## HfSnS₄ [P2/m]
HSE06 hybrid DFT results
computed band-gap energy: 0.84 eV

## ThSeF₂ [Pmmn], keeping the ThSF₂ lattice
r2SCAN meta-GGA results
directionally averaged hole effective mass (harmonic mean): 0.517 m_0
Voigt–Reuss–Hill shear modulus: 57.57 GPa
Hill-averaged Young's modulus: 153.4 GPa
Poisson's ratio νH in the Hill approximation: 0.332
polycrystalline P-wave velocity: 5.067 km/s

## Mo₂WMn₆Si₃ [C2/m]
DFT (PBEsol) results
atomic volume: 11.8 Å3/atom

## Ni7Mg [Fm-3m], +1% biaxial strain in the (001) plane
PET-OMat-S (machine-learned potential) results
E_strained − E_unstrained: 1.303 meV per atom
mean biaxial stress (tension positive): 1.793 GPa

## KBiHfTiO6 [F-43m]
TASK results
computed band-gap energy: 2.19 eV

## Cd₂SnPbP₃Sb [P1]
MACE-MPA-0 (machine-learned potential) results
heat of formation: 0.02 eV atom⁻¹

## CoAl6Ge2 [P-6], -4.5% uniaxial strain along [11-20], other dimensions held
DFT-LDA results
electronic density of states near the Fermi level (within about 0.2 eV): 0.338 states/eV per atom

## CeMnNiGe2 [I-4m2]
MACE-MPA-0 (machine-learned potential) results
lowest q = 0 optical phonon frequency ν_opt (minus sign if imaginary): 88.96 cm^-1

## TiCoNiCu [Pmmm]
HSE06 hybrid DFT results
atomic volume: 11.6 Å3/atom

## SrRuO₃ (monostrontium ruthenate) [Imma], -1% equibiaxial strain in (010)
DFT (PBEsol) results
magnetic moment: 0.34 μB/atom
experiment: unstrained SrRuO3 (orthorhombic distorted perovskite (GdFeO3 type), Pnma): saturation moment per atom = 0.28 μB (high-field magnetization)

## Sc₂CI₂ [R3̄m], C2/m starting geometry
SCAN+rVV10 results
directionally averaged hole effective mass (harmonic mean): 0.348 m_0
energy difference ΔE with respect to the P3̄m1 phase: 0.35 meV per atom

## Mo₃Al₂ [P4/mbm]
DFT (PBEsol) results
electronic density of states near the Fermi level (within about 0.2 eV): 0.834 states/eV per atom

## Li₂UO₃ [C2/m]
HSE06 hybrid DFT results
remark: doubtful
computed band-gap energy: 1.98 eV

## Mg₂TiSiN₄ [Pmc2₁]
vdW-DF-cx results
remark: doubtful: it includes the strain energy of another functional's geometry
energy relative to the ordered Pmn21 structure: -13.11 meV per atom

## MoO₂ (molybdenum(IV) oxide) [C2/m]
BLYP results
remark: doubtful: it includes the strain energy of another functional's geometry
energy difference ΔE with respect to the Pa3̄ phase: -59.49 meV per atom

## HfZr₂Zn₃ [P4/mmm]
PET-OMAD-S (machine-learned potential) results
atomic volume: 17.7 Å3/atom